First-principles data

Compound & Space group & System & Theory & Remark & Calculated energy gap [eV] & lab value \\
\hline
Ba1 La5 Te8 & I-4, tetragonal & - & GGA-PBEsol & - & 0.00 & - \\
n-butane (C₄H₁₀) & - & at p = 1 GPa & HISS & - & 9.47 & - \\
CZTS & Pmn2₁, orthorhombic & at p = 4 GPa & HSE & - & 1.53 & - \\
O10 Sr4 Zr3 & I4/mmm, tetragonal & - & HSE & - & 4.78 & - \\
Br6 Pb1 Pd1 & R-3m, rhombohedral & constrained to the PdPbCl₆ lattice & r2SCAN+rVV10 & - & 0.00 & - \\
C₅H₈NO₃PTe & P2₁/c, monoclinic & - & DD-RSH-CAM & - & 4.40 & - \\
MnFe4Co4Ni & P4mm & -1.5% uniaxial strain along [110] & GGA-PBEsol & - & 0.00 & - \\
ordered Ge₀.₈₇₅Si₀.₁₂₅ & P-4m2, tetragonal & (001) in-plane biaxial strain of -1.6% & r²SCAN & - & 0.46 & - \\
Fe3 Ir1 N1 & Pm-3m, cubic & - & HSE12 & - & 0.00 & - \\
C2HgN2Se2 & C2/m & on the lattice of C2HgN2S2 & r2SCAN+D3(BJ) & - & 2.10 & - \\
C7 F9 N1 & Fdd2, orthorhombic & - & r2SCAN+D3(BJ) & - & 4.84 & - \\
Ag2HgSnSTe3 & Cm & - & GW (G0W0 from r2SCAN) & doubtful & 0.20 & - \\
Se8 Ta1 W3 & Pmm2, orthorhombic & (010) in-plane biaxial strain of -1.6% & optB88-vdW & - & 0.00 & - \\
Co2 Ga2 Yb1 & I4/mmm, tetragonal & -3% (001) biaxial strain, out-of-plane dimension fixed & DFT-LDA & 4f levels left out & 0.00 & - \\
Ag2FeCuP2O8 & P-4 & -1.5% uniaxial strain along [001] & HSE & doubtful: it relaxed to a cell whose proportions differ from the given one's by over 8% & 1.54 & - \\
Mo2 Te6 W1 & C2/m, monoclinic & - & TM & - & 0.00 & - \\
C₂₀H₁₆Br₂ & P-1, triclinic & (001) in-plane biaxial strain of +0.75% & HSE06+D3 & - & 4.26 & - \\
Ni1 Ru7 & P2/m, monoclinic & constrained to the Fe₇Ni lattice & r²SCAN & - & 0.00 & - \\
Bi1 F5 N2 & Immm, orthorhombic & (100) in-plane biaxial strain of +3% & HSE06+D3 & - & 4.50 & - \\
Li1 Rh1 Se2 & R-3m, rhombohedral & - & HSE & - & 1.56 & - \\
Al3 Cu3 Ir2 & P3m1, trigonal & - & r²SCAN & - & 0.00 & - \\
Ta3 W1 & Immm, orthorhombic & - & HSE & - & 0.00 & - \\
Mo4 Ni1 Ti5 & P4/mmm, tetragonal & - & DFT-LDA & - & 0.00 & - \\
Na3InCl6 & R3 & at 3 GPa & r2SCAN+SOC & - & 4.54 & - \\
Cs2LiRhF6 & Fm-3m & - & r2SCANh & - & 3.69 & - \\
H2 K2 Te1 & C2/c, monoclinic & - & GW (G0W0 from r2SCAN) & - & 5.26 & - \\
Mg8SSe7 & P3m1 & - & vdW-DF & - & 3.08 & - \\
sulfur & P3₂21, trigonal & - & HSE06+D3 & - & 3.45 & S (Fddd): band gap 2.5 eV \\
strontium stannate & Imma, orthorhombic & uniaxially strained by +3.6% along [010], zero transverse strain & mTASK & - & 2.95 & unstrained SrSnO3 (Pnma): band gap 3.88 eV (powder, optical absorption edge) \\
Au1 Ca4 O5 & I4/m, tetragonal & - & GGA-PBEsol & - & 0.00 & - \\
scandium phosphate & P6₂22, hexagonal & - & TASK & - & 6.52 & ScPO4 (I41/amd): band gap 7.2 eV \\
Ag5Sn2 & P4/mmm & - & HSE & - & 0.00 & - \\